Calculated properties

r²SCAN predicts that NaZn₁₃ (Fm3̄c, cubic) has a shear modulus of elasticity of 57.1 GPa, a Young modulus of 138 GPa, a Poisson ratio (ν) of 0.21, a mass per unit volume of 6.60 g/cm^3, a bulk modulus of elasticity of 79.6 GPa and an elastic anisotropy index Aᵁ of 0.17.

r²SCAN gives MgBeB₁₄ (Imma, orthorhombic) a m_e* along a of 0.33 m_e, a b-axis electron effective mass of 0.41 m_e and a c-axis electron effective mass of 2.7 m_e.

r²SCAN predicts that Ag₄InF₈ (R3̄m, rhombohedral) has an E_f of -1.60 eV atom⁻¹.

r²SCAN predicts that Hf₄Fe₄Ge₇ (I4/mmm, tetragonal) has a shear modulus of elasticity of 90.4 GPa, a Young modulus of 223 GPa, a Poisson ratio (ν) of 0.24, a mass per unit volume of 10.4 g/cm^3, a bulk modulus of elasticity of 140 GPa and an elastic anisotropy index Aᵁ of 0.17.

r²SCAN predicts that NdPO₄ (P2₁/c, monoclinic) (remark: 4f levels left out) has a slope of E_g versus pressure of 33.0 meV/GPa, a calculated band gap volume deformation potential of -4.10 eV, a calculated hydrostatic deformation potential of the lowest direct gap (dE/d ln V) of -4.69 eV and a bulk modulus of elasticity of 124 GPa. In experiments on it, the bulk modulus is 127 GPa (polycrystal).

r2SCAN+U predicts that Ti₂Sn(PO₄)₃ (R3̄c, rhombohedral) has a 3p orbital population per P atom (occupied states) of 1.0, a centroid of the occupied P 3p PDOS (E_VBM = 0) of -7.89 eV, a 2p orbital population per O atom (occupied states) of 5.0 and a centroid of the occupied O 2p PDOS (E_VBM = 0) of -5.65 eV.

r²SCAN predicts that Heusler CeCu₂In has a distance between the nearest cerium and copper atoms of 2.92 Å and a distance between the nearest copper and indium atoms of 2.92 Å.

r²SCAN predicts that Rh2In2Ga (P4/mbm) has an average QTAIM charge of Rh of -0.76 e, an average QTAIM charge of In of 0.56 e and an average QTAIM charge of Ga of 0.40 e.

r2SCAN+U gives K4Fe3F12 (C2/m) an electron density-of-states effective mass of 21 m_e, an electron effective density of states (Nc) at 300 K of 2.4e+21 per cm³, a ΔE to next CB (same spin) of 0.00 eV, an energy separation to the opposite-spin conduction band minimum of 1.97 eV, a DOS effective mass m*_DOS (holes) of 18 m_e and a valence-band effective DOS at 300 K of 1.9e+21 per cm³.

r2SCAN+rVV10 gives C₈H₁₃Br₂NO₄ (P2₁, monoclinic) a m_e* along a of 4.4 m_e and a b-axis electron effective mass of 14 m_e.

r²SCAN gives Y2HfAg (P4/mmm) a ρλ along the worst axis of 20.7 ×10⁻¹⁶ Ω m².

r²SCAN gives WRh₅ (Cmmm, orthorhombic) a distance between the nearest tungsten and rhodium atoms of 2.64 Å and a d_NN(Rh–Rh) of 2.65 Å.

r²SCAN predicts that half-Heusler HfIrBi (F-43m) has a Hf 5d partial density of states at the Fermi level per eV per Hf atom of 0.012, an Ir 5d partial density of states at the Fermi level per eV per Ir atom of 0.00, a Bi 6s partial density of states at the Fermi level per eV per Bi atom of 0.00 and a Bi 6p partial density of states at the Fermi level per eV per Bi atom of 0.002.

r²SCAN gives SrZrCu₄Al₂ (P6̄m2, hexagonal) a CIE L* of 77, an a* value of -1, a b* coordinate in CIELAB colour space of 0.00 and a CIELAB chroma C* of 1.

r²SCAN gives skutterudite Sn₃Ir₂S₃ (R3̄, rhombohedral) an E_f of -0.56 eV atom⁻¹.

r²SCAN gives KIrO₃ (Pn3̄, cubic) a volume scaling exponent of the magnetic moment of 3.22 and a bulk modulus of elasticity of 103 GPa.